According to DFT (PBEsol), Pd4Cu3Sn2 (C2/m) (-2% (100) biaxial strain) has a volume per atom of 14.4 Å3/atom.
At the rMS-RPBEl level, NiAg5In4 (C2/m) (+2.4% biaxial strain in the (001) plane, other dimensions held) shows a density of states N(E) averaged over approximately E_F ± 0.2 eV of 0.445 states/eV per atom.
At the DFT (PBEsol) level, RhCo2Ni8 (C2/m) shows a density of states N(E) averaged over approximately E_F ± 0.4 eV of 1.343 states/eV per atom, an electron spin polarization in an energy window around E_F of -52.90 % and a maximum atom-resolved spin moment of 1.727 μB.
At the rVV10 level, C8H8N2S2 (C2/c) (under 3 GPa) (remark: doubtful) shows an orientationally averaged effective hole mass (harmonic average) of 1.556 m0.
At the DFT (r2SCAN) level, Ge7S2Se2Te3 (R-3m) (remark: doubtful: the gap is so narrow that the bands may be inverted) shows an electron effective mass of 0.14 m0.
According to PET-OMat-S (machine-learned potential), ordered Hf0.75Zr0.25Fe (P4/mmm) (remark: without LO-TO splitting) has a highest Γ-point phonon frequency of 251 1/cm.
According to r2SCAN+rVV10, ordered Sn0.125Ge0.875Se0.5Te0.5 (Pm) has an E_f of -0.12 eV per atom.
Experiment gives CH4N2O (P-421m) at ambient pressure an optical gap of 6.18 eV (optical data). At the TASK level, urea (CH4N2O) (P-421m) (at 6 GPa) shows a theoretical E_g^dir of 6.985 eV.
As measured, ZrCo3B2 (P6/mmm) has a volume of 10.39 Å³/atom (diffraction). At the hybrid DFT (HSE06) level, ZrCo3B2 (P6/mmm) shows a volume per atom of 10.0 Å3/atom.
At the WC level, Sc4RhCo3 (P4/mmm) shows a density of states N(E) averaged over approximately E_F ± 0.2 eV of 0.487 states/eV per atom.
According to GLLB-SC, SbAsTe3 (P21/m) has a theoretical E_g of 0.53 eV.
When unstrained CuGaS2 (I-42d) is measured, the volume is 18.72 Å³/atom (diffraction). According to DFT (r2SCAN), chalcopyrite CuGaS2 (I-42d) (-1% [110] uniaxial strain) has a volume per atom of 18.5 Å3/atom.
At the PET-OMat-S (machine-learned potential) level, LaPt2GeSb (P4/nmm) shows an E_f of -0.94 eV per atom.
At the DFT (PBEsol) level, SrYAgSe3 (Cmcm) shows an E_f of -1.53 eV per atom.
At the DFT (r2SCAN) level, SrCaSnPbTe4 (P2/m) (uniaxial ε_[010] = +3%, ε_⊥ = 0) shows an orientationally averaged effective hole mass (harmonic average) of 0.318 m0.
At the optPBE-vdW level, TiNbN2 (R-3m) shows a volume per atom of 10.3 Å3/atom.